DFT results

Task: estimate the GGA-PBEsol result for NbLi₂AsO₆ (R3, no. 146).
Answer: mean electron effective mass 1.11 electron masses

Task: estimate the GGA-PBE result for TiN.
Answer: bulk modulus 278 GPa
In the lab, it shows a bulk modulus of 282 GPa (powder, radial X-ray diffraction in a diamond-anvil cell at 54.7 degrees).

Q: What does GGA-PBEsol give for SiTe₂ (I4̄2d, no. 122)?
A: The hole mass (harmonic mean over directions) is 0.342 m_e.

Task: estimate the GGA-PBE result for GaAs (-1% biaxial strain in the (001) plane) (remark: doubtful: the gap is so narrow that the bands may be inverted).
Answer: mean electron effective mass 0.01 electron masses
In experiments on unstrained GaAs (zincblende, F-43m), the electron mass is 0.07 m_e.

Task: estimate the DFT-LDA result for B2 IrAl (Pm-3m).
Answer: volume 13.1 Å³ per atom

Q: What does PET-OMAD-S+D3(BJ) (machine-learned potential) give for SnZrHfS₆ (P3m1, no. 156) (+1% biaxial strain in the (0001) plane)?
A: The energy relative to the unstrained cell is 2.017 meV/atom and the mean in-plane stress, positive in tension is 1.554 GPa.

Task: estimate the PET-OMat-S (machine-learned potential) result for AuCuTe (Cmcm, no. 63).
Answer: volume 23.5 Å³ per atom

Task: estimate the PBEsol0 result for gamma-Si₃N₄ (at 4 GPa).
Answer: calculated smallest direct gap 5.494 eV
When Si3N4 (Fd-3m) at ambient pressure is measured, the band gap is 5.05 eV.

Q: What does GGA-PBEsol give for PbInCo₄Fe₂ (R3̄m, no. 166)?
A: The largest spin moment on one atom is 2.958 μB.

Q: What does PET-OMat-S (machine-learned potential) give for MgZn2SSe2 (P-3m1)?
A: The shear modulus (Hill average) is 34.34 GPa, the Young's modulus (Hill average) is 87.32 GPa, the elastic constant C11 is 109.0 GPa, the elastic constant C12 is 43.13 GPa, the elastic constant C13 is 37.14 GPa and the elastic constant C33 is 120.4 GPa.

Q: What does HSE06 hybrid DFT give for cubic TiPbO₃ (Pm3̄m, no. 221)?
A: The calculated smallest direct gap is 2.707 eV.

Q: What does r2SCAN meta-GGA give for MoV₂S₆ (P4₂/mnm, no. 136) (at 5 GPa)?
A: The density of states within about 0.4 eV of the Fermi level is 0.660 states/eV per atom.

Task: estimate the GGA-PBEsol result for Sc3Zn2CdGa3O12 (Cm) (-2% uniaxial strain along [010]).
Answer: calculated band gap 2.11 eV

Task: estimate the HSE06+D3(BJ)-ATM result for ordered Mg₀.₂Cd₀.₄Zn₀.₄S (R3m, no. 160).
Answer: calculated band gap 2.60 eV

Q: What does WC give for PbCaF₄ (R3̄m, no. 166)?
A: The volume is 15.1 Å³ per atom.

Q: What does revPBE give for a sheet of WS2 (-2% biaxial strain in its plane)?
A: The ionization potential is 5.53 eV.

Task: estimate the PBE+D3(BJ) result for zinc-blende CuCl (F-43m) (+0.75% biaxial strain in the (110) plane).
Answer: lowest optical phonon at the zone centre (negative if imaginary) 155.9 cm⁻¹

Q: What does RPBE give for B1 PbSe?
A: The volume is 31.0 Å³ per atom.
Experiment gives it a volume of 28.45 Å³/atom (120 K, diffraction).

Task: estimate the GGA-PBE result for Al₉CdCoMo (P6̄m2, no. 187) (remark: doubtful).
Answer: lattice constant a 8.707 Å, lattice constant c 3.031 Å, density 4.256 g/cm³ and mean distance to the nearest neighbour 2.612 Å

Q: What does PET-OMat-S (machine-learned potential) give for Ni₈PtFe₂Mn (P4mm, no. 99)?
A: The lowest optical phonon at the zone centre (negative if imaginary) is 96.07 cm⁻¹.

Task: estimate the GGA-PBEsol result for ordered VZr₀.₅Ti₀.₅N₂ (Pmm2, no. 25).
Answer: density of states within about 0.2 eV of the Fermi level 0.614 states/eV per atom

Task: estimate the GGA-PBE result for Ga4AsBi3 (Amm2).
Answer: lowest optical phonon at the zone centre (negative if imaginary) 26.27 cm⁻¹

Task: estimate the GGA-PBEsol result for wurtzite BN (+1.12% shear strain between [1-100] and [11-20]).
Answer: energy relative to the unstrained cell 0.937 meV/atom and shear stress 4.533 GPa

Task: estimate the PET-OMAD-S (machine-learned potential) result for ZrMoN2 (P-3m1) (remark: without LO-TO splitting).
Answer: highest zone-center phonon frequency 840 cm⁻¹

Q: What does GGA-PBEsol give for a sheet of GeIn2S2Te2 (on the lattice of GeBi2S2Te2)?
A: The calculated band gap is 0.00 eV.

Task: estimate the DFT-LDA result for hcp Ti (+0.75% uniaxial strain along [0001]).
Answer: lowest optical phonon at the zone centre (negative if imaginary) 99.87 cm⁻¹

Task: estimate the GW (G0W0@LDA) result for 3C-SiC (+2.4% uniaxial strain along [001]).
Answer: calculated band gap 2.11 eV
In the lab, unstrained SiC (3C, F-43m) shows a band gap of 2.36 eV (298 K).

Task: estimate the GGA-PBE result for ZnTe (+2% biaxial strain in the (001) plane) (remark: doubtful).
Answer: static dielectric constant 12.6
Experimentally, unstrained ZnTe (zincblende, F-43m) has a static permittivity of 10.4.

Q: What does GFN1-xTB (tight binding) give for MoSSe (P63mc) (remark: doubtful: it relaxed to a cell whose proportions differ from the given one's by over 8%)?
A: The calculated smallest direct gap is 1.269 eV.

Q: What does SCAN give for IF3 (Cmc21)?
A: The mean electron effective mass is 2.73 electron masses.

Q: What does PBE+D3(BJ) give for CaBr₂ (P3̄m1, no. 164)?
A: The calculated band gap is 4.40 eV.

Q: What does GGA-PBE give for a two-dimensional (2D) nanosheet of TiGeS₂Se₂ (on the lattice of SnGeS2Se2) (remark: doubtful)?
A: The density of states within about 0.2 eV of the Fermi level is 0.307 states/eV per atom.